| formula | symmetry | system | method | volume [Å³/atom] | lab value |
|---|---|---|---|---|---|
| Co₂RhAl₃ intermetallic | P-3m1 | - | GGA-PBE | 12 | - |
| vanadium tungsten nitride VWN₂ | Imm2 | - | GGA-PBE | 10 | - |
| NbRuGa2 | I-4m2 | - | PET-OMat-S (machine-learned potential) | 15 | - |
| zinc-blende aluminum phosphide | F-43m | -1.2% (001) biaxial strain | PET-MAD-S 1.6 (machine-learned potential) | 20 | - |
| WC-type molybdenum phosphide | - | -0.5% [11-20] uniaxial strain | PET-OMAD-S (machine-learned potential) | 14 | unstrained MoP (P-6m2): volume = 14.35 Å³/atom (diffraction) |
| hawleyite (cadmium sulphide) | - | +2.4% (001) biaxial strain | WC | 25 | unstrained CdS (F-43m): volume = 24.81 Å³/atom (diffraction) |
| SiC | P63/mmc | - | PET-OMat-S (machine-learned potential) | 8 | SiC (24-layer polytype, R3m): volume = 10.37 Å³/atom (diffraction) |
| mixed-valence perovskite CsAuBr₃ | - | - | PET-OMAD-S+D3(BJ) (machine-learned potential) | 30 | - |
| strontiofluorite (strontium fluoride) | - | -0.75% (110) biaxial strain | PET-OMAD-S (machine-learned potential) | 16 | unstrained SrF2 (Fm-3m): volume = 16.26 Å³/atom (diffraction) |
| antiperovskite Sr3NSb | Pm-3m | - | GGA-PBEsol | 27 | - |
| zinc-blende mercury selenide | F-43m | - | PET-OMAD-S (machine-learned potential) | 29 | volume = 28.15 Å³/atom (diffraction) |
| TaP2 | P6/mmm | - | GGA-PBEsol | 14 | - |